## Co2GeSi in P21, +3% shear strain between [001] and [010]
DFT-PBE results
mean nearest-neighbour (NN) spacing: 2.341 Å
distance from cobalt to the closest atom in its first coordination shell: 2.309 Å
distance from cobalt to the furthest atom in its first coordination sphere: 2.869 Å

## Al4PNS3 in #187
PET-OMAD-S (machine-learned potential) results
remark: without LO-TO splitting
highest-frequency Γ mode without LO–TO splitting: 512 1/cm

## 2H-WSe2
DFT (LDA) results
directional harmonic mean hole mass ⟨1/m_h*⟩⁻¹: 0.911 m_e
experiment: WSe2 (monolayer, P63/mmc): hole mass 0.45 m_e (monolayer, temperature dependence of Shubnikov-de Haas oscillation amplitude)

## InGaS2, sheet, +1% uniaxial strain along a shortest lattice vector, other dimensions held
DFT-PBE results
calculated E_gap: 1.78 eV

## Ge2Y2Te5 in #164
DFT (LDA) results
average volume per atom: 29.4 Å³ per atom

## InGa2AlP4 in Pm
DFT-PBE results
average volume per atom: 22.2 Å³ per atom

## SnSi4Ge5 in I-4, +0.8% uniaxial strain along [001]
DFT-PBEsol results
average volume per atom: 22.7 Å³ per atom

## phi-In2Ag in #140, +1.6% (001) biaxial strain, out-of-plane dimension fixed
DFT (LDA) results
remark: doubtful: the k-mesh, or the interpolation on it, may be too coarse
density of states within about 0.2 eV of the Fermi energy: 0.398 states/eV per atom
strain energy E_s: 5.639 meV per atom
avg. in-plane stress (+ = tension): 2.378 GPa